Computed values

formula	space group	case	method	remark	result	observed
Ca2SnO4	Pbam	Sr substituting for Ca, 1 in 8	vdW-DF	-	theoretical largest gap near E<sub>F</sub> 2.976 eV; theoretical HOMO-LUMO gap 2.976 eV	undoped Ca2SnO4 (Pbam): band gap 5.05 eV
Mn3GaC	R-3m	-	r²SCAN	-	density of electronic states g(E) within roughly 0.4 eV on either side of the Fermi level 0.486 states/eV per atom; spin polarization near the Fermi level -32.80 %; maximum atom-resolved spin moment 3.142 Bohr magnetons	Mn3GaC (Pm-3m): ordered moment 1.8 μB (for Mn, neutron diffraction)
chalcopyrite CuAlS<sub>2</sub>	-	Fe<sub>Cu</sub> center, 1 in 8	r²SCAN	-	net spin magnetic moment per cell 2.999 Bohr magnetons; maximum atom-resolved spin moment 2.692 Bohr magnetons	-
CuGa<sub>5</sub>	I4/mcm	-	v2-sregTM	-	density of electronic states g(E) within roughly 0.4 eV on either side of the Fermi level 0.311 states/eV per atom	-
Mn<sub>2</sub>Cr<sub>3</sub>AlSe<sub>8</sub>	R-3m	neutral Mn<sub>Cr</sub> center, 28-atom cell	LDA	-	theoretical HOMO-LUMO gap 0.000 eV	-
Sn<sub>2</sub>GeSi<sub>3</sub>C<sub>2</sub>	Pmm2	-	MACE-MPA-0 (machine-learned potential)	doubtful: it relaxed to a cell whose proportions differ from the given one's by over 8%	ΔH<sub>mix</sub> relative to Ge<sub>3</sub>Si<sub>3</sub>C<sub>2</sub> (Pmm2) and Sn<sub>3</sub>Si<sub>3</sub>C<sub>2</sub> (Pmm2) 17.31 meV per atom	-
Ti2NbPd	P4/mmm	(110) surface, 6.7 Å film	SOGGA	-	work function 4.17 eV	-
Li<sub>8</sub>Be<sub>4</sub>SnGe<sub>3</sub>	P-43m	-	TM	-	E<sub>form</sub> -0.22 eV/atom	-
Y<sub>2</sub>PbTe<sub>4</sub>	C2/m	(001) face, 6.8 Å film	LDA	doubtful: it includes the strain energy of another functional's geometry	surface energy 0.61 J/m^2	-
InI2	-	(001) film, about 11 Å thick, with Cl for the outermost I	PBEsol	-	mean distance to the closest neighbouring atom 2.710 Å; vertical height h between the lowest and highest atoms 9.163 Å; d<sub>NN</sub> between a substituted site and the rest of the film 2.391 Å	-
Pt<sub>3</sub>Pd<sub>3</sub>GeSi<sub>2</sub>	P3	-	r²SCAN+SOC	-	density of electronic states g(E) within roughly 0.4 eV on either side of the Fermi level 0.210 states/eV per atom	-
NaCaClBr<sub>2</sub>	Cmcm	neutral Na<sub>Ca</sub> center, 30-atom cell	PBEsol+D3(BJ)	-	net spin magnetic moment per cell 0.986 Bohr magnetons; maximum atom-resolved spin moment 0.104 Bohr magnetons	-
ZrIr2In	I4/mmm	(100) surface, 6.4 Å film	PBEsol	-	theoretical E<sub>g</sub> 0.00 eV	-
Hf<sub>6</sub>NiSi<sub>2</sub>	P-62m	Ge<sub>Si</sub> center, 1 in 6	r²SCAN	-	cell length a 7.459 Å; unit-cell parameter c 3.473 Å; average distance from the dopant site to its 9 nearest neighbors 2.865 Å; relative variation of the volume per atom 0.372 %	-
BaPtGa	P2<sub>1</sub>3	-	r²SCAN	-	density of electronic states g(E) within roughly 0.4 eV on either side of the Fermi level 0.584 states/eV per atom	-
MgZnSi<sub>2</sub>O<sub>6</sub>	C2/c	Al<sub>Zn</sub> center, 1 in 4	r²SCAN	-	cell length a 9.682 Å; b-axis lattice constant 9.136 Å; unit-cell parameter c 5.302 Å; average distance from the dopant site to its 4 nearest neighbors 1.799 Å; relative variation of the volume per atom 0.779 %	-